Calculated properties

- Cr2C (space group Fddd), -4.5% biaxial strain in the (001) plane: PBEsol density of states within about 0.4 eV of the Fermi level 0.733 states/eV per atom, energy relative to the unstrained cell 84.65 meV/atom, mean in-plane stress, positive in tension -36.58 GPa
- Y3Pd4As4 (space group Immm), cell parameters taken from Y3Co4As4: r2SCAN density of states within about 0.4 eV of the Fermi level 0.347 states/eV per atom
- Ni6AgAuZn4 (space group I4/mmm), cell parameters taken from Pd6AgAuZn4: HSE06 density of states within about 0.4 eV of the Fermi level 0.325 states/eV per atom
- ordered InGaSn0.5Ge0.5S3 (space group Amm2): LDA density of states within about 0.4 eV of the Fermi level 0.361 states/eV per atom
- Mn3Si2Te6 (space group P-31c): r2SCAN (remark: not the ground state) density of states within about 0.4 eV of the Fermi level 0.233 states/eV per atom, spin polarisation near the Fermi level 32.38 %, largest spin moment on one atom 4.309 μB [observed: ordered moment 4.2 μB (single crystal, for Mn, 4 K, single-crystal neutron diffraction)]
- HfZr7B4N4 (space group Cm): HSE06 density of states within about 0.4 eV of the Fermi level 0.234 states/eV per atom
- Sn4S4SeTe3 (space group P3m1): rev-vdW-DF2 density of states within about 0.4 eV of the Fermi level 0.378 states/eV per atom
- C12H8Br2AuN4 (space group P-1), 10 GPa: MS-PBEl (remark: doubtful: the average over energy may be far from the value at the Fermi level itself, and can even change the other way) density of states within about 0.4 eV of the Fermi level 0.102 states/eV per atom
- NbSi2C3 (space group P3m1), 6 GPa: PBEsol+SOC density of states within about 0.4 eV of the Fermi level 0.234 states/eV per atom
- TaWO5 (space group C2/c): r2SCAN density of states within about 0.4 eV of the Fermi level 0.303 states/eV per atom
- Sn6S2SeTe3 (space group Pmmm), cell parameters taken from Pb6S2SeTe3: r2SCAN density of states within about 0.4 eV of the Fermi level 0.074 states/eV per atom
- TaNb2MoCo8 (space group P3m1): PBEsol density of states within about 0.4 eV of the Fermi level 1.490 states/eV per atom, spin polarisation near the Fermi level -4.59 %, largest spin moment on one atom 0.445 μB
- Ba2SrY3Ag3Sn3 (space group Imm2), -2% biaxial strain in the (100) plane: r2SCAN density of states within about 0.4 eV of the Fermi level 0.499 states/eV per atom, energy relative to the unstrained cell 5.249 meV/atom, mean in-plane stress, positive in tension -1.520 GPa
- Pd4NiAgIn6 (space group I4/mmm): PBEsol density of states within about 0.4 eV of the Fermi level 0.318 states/eV per atom, shear modulus (Hill average) 29.03 GPa, Young's modulus (Hill average) 80.76 GPa, elastic constant C11 178.6 GPa, elastic constant C12 76.91 GPa, elastic constant C13 114.6 GPa
- USSe (space group Pnma), +0.5% [100] uniaxial strain: MVS (remark: doubtful: the run may have ended in a false, metastable or unconverged electronic or spin state) density of states within about 0.4 eV of the Fermi level 0.250 states/eV per atom, spin polarisation near the Fermi level 81.76 %, largest spin moment on one atom 2.099 μB
- Ru2CoNiAl4 (space group I-4m2): PBEsol density of states within about 0.4 eV of the Fermi level 0.474 states/eV per atom, energy relative to the P4/mmm order with 100% unlike pairs 14.89 meV/atom
- Ba3Ag3Cd2InGe6 (space group F222): PBEsol+D3(BJ) density of states within about 0.4 eV of the Fermi level 0.279 states/eV per atom
- PbSi2 (space group P3m1): LDA density of states within about 0.4 eV of the Fermi level 0.143 states/eV per atom
- NbCo (space group Pnma): r2SCAN density of states within about 0.4 eV of the Fermi level 1.004 states/eV per atom
- Sn2Si4C5Ge (space group Pmm2), 10 GPa: HSE06 density of states within about 0.4 eV of the Fermi level 0.067 states/eV per atom
- Nb11Mo (space group Cmmm): vdW-DF3-opt2 density of states within about 0.4 eV of the Fermi level 1.304 states/eV per atom
- Pt2Al (space group Pnma): r²SCAN-L density of states within about 0.4 eV of the Fermi level 0.361 states/eV per atom
- Ta8Ru3Cu (space group P4/mmm): r²SCAN+SOC density of states within about 0.4 eV of the Fermi level 0.733 states/eV per atom
- Ti9O17 (space group P-1), (010)-plane biaxial strain: -1%: r2SCAN density of states within about 0.4 eV of the Fermi level 0.495 states/eV per atom, energy relative to the unstrained cell 2.394 meV/atom, mean in-plane stress, positive in tension -3.852 GPa
- GaB5P6 (space group P3m1), (10-10)-plane biaxial strain: -3%: HSE06 density of states within about 0.4 eV of the Fermi level 0.047 states/eV per atom
- Pt6HfGe4 (space group P-6m2): HSE06 density of states within about 0.4 eV of the Fermi level 0.244 states/eV per atom
- Pt5Se9Te (space group Cm), -3.6% uniaxial strain along [001], other dimensions held: r²SCAN+D3(BJ) density of states within about 0.4 eV of the Fermi level 0.251 states/eV per atom, energy relative to the unstrained cell 11.99 meV/atom, uniaxial stress, positive in tension -5.042 GPa
- Cu2GaMnSe4 (space group C2): PBEsol density of states within about 0.4 eV of the Fermi level 0.323 states/eV per atom, spin polarisation near the Fermi level 79.59 %, largest spin moment on one atom 3.815 μB, energy relative to the I-42m order -2.507 meV/atom
- In3Ga3PSb5 (space group Pmm2): LDA density of states within about 0.4 eV of the Fermi level 0.403 states/eV per atom
- Au8Zn2Ga (space group C2/m): LDA density of states within about 0.4 eV of the Fermi level 0.285 states/eV per atom
- V2MoWS8 (space group Pmm2), on the lattice of Ta2MoWS8: HSE06+D3(BJ) density of states within about 0.4 eV of the Fermi level 0.284 states/eV per atom
- HfTaTi2O8 (space group C2/m), cell parameters taken from HfTaNb2O8: r2SCAN density of states within about 0.4 eV of the Fermi level 0.261 states/eV per atom, spin polarisation near the Fermi level 78.42 %, largest spin moment on one atom 0.440 μB